{"formula": "Sr2CrRuO6", "sg": "R-3", "case": "double counting: following, kelvin: 600", "xc": "PBEsol+DMFT at 600 K, paramagnetic", "DMFT band gap in the paramagnetic phase [eV]": 1.2, "largest screened local moment along one axis from paramagnetic DMFT [μB]": 2.8, "highest DMFT-calculated instantaneous local moment along the quantization axis [μB]": 3.03}
{"formula": "La2MgCoO6", "sg": "R-3", "case": "double counting: following, kelvin: 600", "xc": "PBEsol+DMFT at 600 K, paramagnetic", "DMFT band gap in the paramagnetic phase [eV]": 0.7, "largest screened local moment along one axis from paramagnetic DMFT [μB]": 1.0, "highest DMFT-calculated instantaneous local moment along the quantization axis [μB]": 1.53}
{"formula": "KSrRuO4", "sg": "P4/nmm", "case": "double counting: following, kelvin: 600", "xc": "PBEsol+DMFT at 600 K, paramagnetic", "DMFT band gap in the paramagnetic phase [eV]": 0.0, "largest screened local moment along one axis from paramagnetic DMFT [μB]": 2.0, "highest DMFT-calculated instantaneous local moment along the quantization axis [μB]": 2.42}
{"formula": "Li5Ni2SbO8", "sg": "C2/m", "case": "double counting: following, kelvin: 600", "xc": "PBEsol+DMFT at 600 K, paramagnetic", "DMFT band gap in the paramagnetic phase [eV]": 0.9, "largest screened local moment along one axis from paramagnetic DMFT [μB]": 1.0, "highest DMFT-calculated instantaneous local moment along the quantization axis [μB]": 1.37}
{"formula": "Na2CoTe2", "sg": "Ibam", "case": "double counting: following, kelvin: 600", "xc": "PBEsol+DMFT at 600 K, paramagnetic", "DMFT band gap in the paramagnetic phase [eV]": 1.7, "largest screened local moment along one axis from paramagnetic DMFT [μB]": 2.8, "highest DMFT-calculated instantaneous local moment along the quantization axis [μB]": 2.84}
{"formula": "Mn3O4", "sg": "I41/amd", "case": "double counting: following, kelvin: 600", "xc": "PBEsol+DMFT at 600 K, paramagnetic", "DMFT band gap in the paramagnetic phase [eV]": 2.1, "largest screened local moment along one axis from paramagnetic DMFT [μB]": 4.8, "highest DMFT-calculated instantaneous local moment along the quantization axis [μB]": 4.83}
{"formula": "vanadium(IV) oxychloride (VOCl2)", "sg": "Imm2", "case": "double counting: following, kelvin: 600", "xc": "PBEsol+DMFT at 600 K, paramagnetic", "DMFT band gap in the paramagnetic phase [eV]": 0.8, "largest screened local moment along one axis from paramagnetic DMFT [μB]": 1.1, "highest DMFT-calculated instantaneous local moment along the quantization axis [μB]": 1.67}
{"formula": "NaNiMnO4", "sg": "P-1", "case": "double counting: following, kelvin: 600", "xc": "PBEsol+DMFT at 600 K, paramagnetic", "DMFT band gap in the paramagnetic phase [eV]": 0.0, "largest screened local moment along one axis from paramagnetic DMFT [μB]": 2.9, "highest DMFT-calculated instantaneous local moment along the quantization axis [μB]": 3.11}
{"formula": "LaMnPO", "sg": "P4/nmm", "case": "double counting: following, kelvin: 600", "xc": "PBEsol+DMFT at 600 K, paramagnetic", "DMFT band gap in the paramagnetic phase [eV]": 0.7, "largest screened local moment along one axis from paramagnetic DMFT [μB]": 4.3, "highest DMFT-calculated instantaneous local moment along the quantization axis [μB]": 4.42, "experiment": "LaMnPO (P4/nmm): band gap = 1.0 eV (295 K, infrared transmission)"}
{"formula": "TlVCl3", "sg": "P6_3/mmc", "case": "double counting: following, kelvin: 600", "xc": "PBEsol+DMFT at 600 K, paramagnetic", "DMFT band gap in the paramagnetic phase [eV]": 2.3, "largest screened local moment along one axis from paramagnetic DMFT [μB]": 2.9, "highest DMFT-calculated instantaneous local moment along the quantization axis [μB]": 3.01}
{"formula": "MnVSe2", "sg": "P-3m1", "case": "double counting: following, kelvin: 600", "xc": "PBEsol+DMFT at 600 K, paramagnetic", "DMFT band gap in the paramagnetic phase [eV]": 1.4, "largest screened local moment along one axis from paramagnetic DMFT [μB]": 4.8, "highest DMFT-calculated instantaneous local moment along the quantization axis [μB]": 4.78}
{"formula": "spinel cobalt rhodium oxide", "case": "double counting: following, kelvin: 600", "xc": "PBEsol+DMFT at 600 K, paramagnetic", "DMFT band gap in the paramagnetic phase [eV]": 2.0, "largest screened local moment along one axis from paramagnetic DMFT [μB]": 2.9, "highest DMFT-calculated instantaneous local moment along the quantization axis [μB]": 2.89}